[r²SCAN] Pt₂Pd₅ (C2/m, no. 12): d_min(Pd–first shell) = 2.751 Å, longest Pd–neighbour distance in the first coordination sphere = 2.800 Å
[PBEsol] W₄Fe (I4/m, no. 87), on the lattice of Cr4Fe: net magnetic moment μ = 0.17 μB/atom
[PET-OMAD-S (machine-learned potential)] SrAu₄Sn (F4̄3m, no. 216): bulk modulus B0 = 96 GPa
[PBEsol] Ti₂Rh₂GaAl (P6̄m2, no. 187): lowest zone-center optical phonon frequency (negative if imaginary) = 37.03 cm-1
[PBEsol] InMnGaF6 (P312): average electron effective mass = 0.51 mₑ
[r²SCAN] Ag₃AuCd₂Ge₂S₄Se₄ (C2, no. 5): E_f = -0.37 eV per atom
[HSE06] In3BN4 (R-3m), at 6 GPa: calculated VBM–CBM gap = 1.41 eV
[AM05] Ag₈In (I4/mmm, no. 139): calculated VBM–CBM gap = 0.00 eV
[PBEsol] B20 MnSi, -0.5% biaxial strain in the (110) plane: density of states within about 0.2 eV of the Fermi energy = 0.701 states/eV per atom, spin polarization near EF = -32.19 %, maximum site-projected spin moment = 0.924 μ_B, E(ε) − E(0) = 0.915 meV/atom, mean in-plane stress σ∥ (positive = tensile) = -2.414 GPa [measured: unstrained MnSi (B20, P213): ordered moment = 0.4 μB (for Mn, approximate, low-temperature helical phase)]
[r²SCAN] chalcopyrite CuBSe₂: average electron effective mass = 0.42 mₑ
[HSE06] MgGa₂SnN₄ (Pmm2, no. 25), -3.6% uniaxial strain along [010], other dimensions held: calculated VBM–CBM gap = 1.93 eV
[rev-vdW-DF2] Tl₂O₂ClBr (Pmm2, no. 25): average electron effective mass = 0.20 mₑ
[SevenNet-l3i5 (machine-learned potential)] Au₄In₄TeSe₇ (Pm, no. 6): average volume per atom = 31.9 Å³/atom
[PET-OMAD-S (machine-learned potential)] 36H-SiC (P3m1), +3% uniaxial strain along [0001]: E(ε) − E(0) = 14.21 meV/atom, uniaxial stress (tension positive) = 14.39 GPa
[SevenNet-0 (machine-learned potential)] AgCuS (Cmcm, no. 63) (remark: without LO-TO splitting): highest-frequency Γ mode without LO–TO splitting = 276 cm-1
[HSE06] Nb3MoC4 (R-3m): E_f = -0.47 eV per atom
[r²SCAN+D3(BJ)] S (P2₁/c, no. 14), at 8 GPa: cell length a = 9.010 Å, unit cell dimension b = 7.291 Å, c lattice constant = 8.190 Å, crystallographic density Dx = 2.867 g/cc, average nearest-neighbour interatomic distance = 1.998 Å, d_min(S–first shell) = 1.972 Å [measured: S (P21/c): a = 9.68, b = 7.641, c = 9.409 Å (163 K, X-ray structure analysis, on the paper's own axes); S (monoclinic, P21/c) at ambient pressure: density = 2 g/cm³ (298 K)]
[r²SCAN] Rh2Al3 (P-3m1): density of states within about 0.2 eV of the Fermi energy = 0.545 states/eV per atom, Hill-averaged shear modulus GH = 59.49 GPa, polycrystalline Young's modulus (Hill) = 159.0 GPa, single-crystal elastic constant C11 = 247.3 GPa, single-crystal elastic constant C12 = 116.9 GPa, single-crystal elastic constant C13 = 109.9 GPa
[SOGGA] KBaBi (F4̄3m, no. 216): average volume per atom = 46.7 Å³/atom
[PBEsol+DMFT] TiRhCoTl (I4̄m2, no. 119): highest long-lived on-site d-electron moment in the paramagnetic (PM) phase = 0.723 μ_B, max. instantaneous d moment = 1.565 μ_B, quasiparticle mass renormalization = 2.024
[PET-OMat-S (machine-learned potential)] IrCuAl₂ (Cmme, no. 67), -0.8% uniaxial strain along [010]: average volume per atom = 13.6 Å³/atom
[r²SCAN] Zr₃Ta₄C₇ (R3m, no. 160), -3% biaxial strain in the (0001) plane: average volume per atom = 11.4 Å³/atom
[PBEsol] TiCr₂TaC₂ (P6₃/mmc, no. 194): density of states within about 0.4 eV of the Fermi energy = 0.813 states/eV per atom
[PET-OMAD-S (machine-learned potential)] LiAl₂B₆ (P6/mmm, no. 191): single-crystal elastic constant C44 = 45.78 GPa, VRH Poisson's ratio = 0.217
[SevenNet-l3i5 (machine-learned potential)] Ti2NbWCo4Al4 (Cm) (remark: without LO-TO splitting): highest-frequency Γ mode without LO–TO splitting = 390 cm-1
[LAK] In3Bi6SbAs2 (C2/m): density of states within about 0.4 eV of the Fermi energy = 0.504 states/eV per atom
[PBEsol] Fe5BGe2 (I4/mcm): bulk modulus B0 = 180 GPa
[r²SCAN] Sn₂BiSbS₅ (Cmc2₁, no. 36): E_f = -0.30 eV per atom
[PET-OMat-S (machine-learned potential)] AcLaTl2Te3Se (C2/m), Cm order with 42% unlike pairs: Hill-averaged shear modulus GH = 14.58 GPa, polycrystalline Young's modulus (Hill) = 36.67 GPa, maximum zone-centre vibrational frequency of the computational cell = 131.6 cm-1, energy per atom referenced to the Pm atomic arrangement = -1.185 meV/atom, VRH Poisson's ratio = 0.258, polycrystalline longitudinal sound velocity = 2.591 km s⁻¹
[r²SCAN+SOC] SnTe₂ (Pa3̄, no. 205), +3% biaxial strain in the (111) plane (remark: doubtful): density of states within about 0.4 eV of the Fermi energy = 0.450 states/eV per atom
[PET-OMat-S (machine-learned potential)] Hf₂PtNi (P2₁/m, no. 11): bulk modulus B0 = 165 GPa
[HSE06] In₃Ga₄P₄As₃ (R3m, no. 160), -4.5% biaxial strain in the (0001) plane: perpendicular strain ε⊥ along the (0001) normal = 2.040 %